Calculated properties

Compound; Space group; System; Theory; Result; measured
C15 ScIr2; Fd-3m; -; r²SCAN; cell volume per atom 16.6 Å³ per atom; volume = 16.53 Å³/atom (diffraction)
LiMg6GaO8; Fm-3m; -; r²SCAN; B0 162 GPa; -
Tl2P2S6; Immm; -; r²SCAN; cell volume per atom 25.6 Å³ per atom; volume = 24.65 Å³/atom (diffraction)
Ta9VO25; I-4; germanium incorporated on the vanadium sublattice; r2SCAN, against HSE06's band edges; "EC − ED 3.19 eV; acceptor transition level relative to the valence band maximum 0.90 eV; ionisation energy of the defect's deepest level with respect to the closer band edge 0.90 eV"; -
CrFe11Si4; R-3m; -; r²SCAN; B0 187 GPa; -
Fe12Rh; R-3; -; r²SCAN; "highest magnetic moment on any atom 2.89 μ_B; magnetization 2.49 T; absolute value of the spin polarization at EF 62 %; energy change from FM to the most stable non-FM ordering 136 meV per magnetic atom"; -
CsSbSe2; P-1; -; a fit to the RPA's screening (on r2SCAN's bands); inverse screening radius 1.14 Å⁻¹; -
CaGeO3; Cmcm; -; HSE06; "theoretical minimum vertical gap between the valence and conduction bands 4.53 eV; theoretical band gap with SOC 4.53 eV"; -
LiBiO2; Pbcm; (101) surface; r²SCAN; valence band maximum below the vacuum level 4.40 eV; -
MnAsS3; C2/m; -; r2SCAN+rVV10; "shear modulus 19 GPa; tensile modulus 47 GPa"; -
Li2CaGeO4; I-42m; (001) surface plane; r²SCAN; "ionisation potential from a semi-local functional 5.34 eV; depth of the conduction band minimum below the vacuum level in semilocal DFT 0.26 eV"; -
BaZrN2; P4/nmm; -; r2SCANh; cell volume per atom 18.2 Å³ per atom; -